DFT results

Calculations on Ruddlesden-Popper Ba2ZrO4 (space group I4/mmm) with vdW-DF yield a volume of 17.9 Å³ per atom. In experiments on it, the volume is 17.16 Å³/atom (diffraction).
With PBE+U, we obtain for EuCo3Ga2 (space group P6/mmm) an energy of formation of -0.17 eV per atom.
With DFT (PBE), we obtain for copper gallium telluride (CuGaTe₂) (space group I4₁/amd) a volume of 23.7 Å³ per atom.
With DFT-LDA, we obtain for WC-type niobium nitride (space group P6̄m2) (-3.6% (101̄0) biaxial strain, out-of-plane dimension fixed) a computed band gap of 0.00 eV. As measured, unstrained NbN (δ, cubic, Fm-3m) has a band gap of 0 eV (a metal, no gap).
Calculations on LuPtIn2 (space group P4/mmm) with DFT (PBE) (remark: doubtful: it includes the strain energy of another functional's geometry) yield an energy of formation of -0.53 eV per atom.
Calculations on Ag₂Na₂Cl₃Br (space group Pmm2) (+2.4% isotropic strain within the (001) plane) with r2SCAN meta-GGA yield a computed smallest direct gap of 2.727 eV.
With PBE+D3(BJ), we obtain for Fe2P-type barium chloride a computed smallest direct gap of 4.585 eV.
With DFT (PBEsol), we obtain for Ba3ZrTi2O9 (space group Cmm2) (+1.6% biaxial strain in the (100) plane, other dimensions held) (remark: doubtful) a hole mass (harmonic mean over directions) of 1.260 m_e.
Calculations on Ba₂TaOsO₆ (space group P4/mmm) with DFT (PBEsol) yield a volume of 13.2 Å³ per atom.
With vdW-DF-cx, we obtain for Fe₉Ga₂Al (space group I4/mmm) (remark: doubtful: it includes the strain energy of another functional's geometry) an energy of formation of -0.13 eV per atom.
With PET-MAD-S 1.6 (machine-learned potential), we obtain for VW₃CN₃ (space group P3m1) a volume of 9.9 Å³ per atom.
Calculations on a two-dimensional crystal of WMoTe₄ (in-plane εxx = εyy = +2.4%) with PBE+rVV10L yield a mean electron mass of 0.36 electron masses.